Calculations on TlYAuAgO<sub>4</sub> (space group P3m1) (1 + 1 superlattice) with r²SCAN (remark: doubtful: it includes the strain energy of another functional's geometry) yield an energy of formation of -1.53 eV per atom. Calculations on SnGeS<sub>2</sub> (space group Cmc2<sub>1</sub>) with PET-OMAD-S (machine-learned potential) yield a volume of 21.9 Å³ per atom. Calculations on ZrTiGe2 (space group Amm2) with LDA yield a volume of 16.8 Å³ per atom. With GGA-PBE, we obtain for Pt<sub>2</sub>GeSi (space group Pmn2<sub>1</sub>) a density of 12.64 g/cm³, a mean distance to the nearest neighbour of 2.482 Å, a lattice constant a of 3.653 Å, a lattice constant b of 5.806 Å, a lattice constant c of 6.078 Å and a mean distance from Pt to its 6 nearest neighbours of 2.578 Å. Experimentally, Sb (R-3m) has a volume of 30.14 Å³/atom (diffraction). Calculations on rhombohedral Sb (space group R-3m) with PET-MAD-S 1.6 (machine-learned potential) yield a volume of 31.7 Å³ per atom. Calculations on Co<sub>2</sub>Fe<sub>2</sub>N (space group P4/mmm) with GGA-PBE yield a lattice constant a of 3.784 Å, a lattice constant c of 3.683 Å, a density of 7.669 g/cm³, a mean distance to the nearest neighbour of 2.021 Å and a mean distance from Co to its 2 nearest neighbours of 2.241 Å. Calculations on W<sub>2</sub>NbTaS<sub>4</sub>Se<sub>4</sub> (space group Pm) (2 + 2 superlattice) with PBE+D3(BJ) yield a density of states within about 0.4 eV of the Fermi level of 0.449 states/eV per atom. With GGA-PBEsol, we obtain for CrV (space group P4/nmm) (2 + 2 superlattice) a density of states within about 0.4 eV of the Fermi level of 0.835 states/eV per atom, a Drude plasma energy (mean over directions) of 7.202 eV, a Drude plasma energy (in the basal plane) of 7.309 eV, a Drude plasma energy (along c) of 6.985 eV, a resistivity times mean free path, ρλ (mean over directions) of 5.733 10⁻¹⁶ Ω m² and a resistivity times mean free path, ρλ (in the basal plane) of 5.559 10⁻¹⁶ Ω m².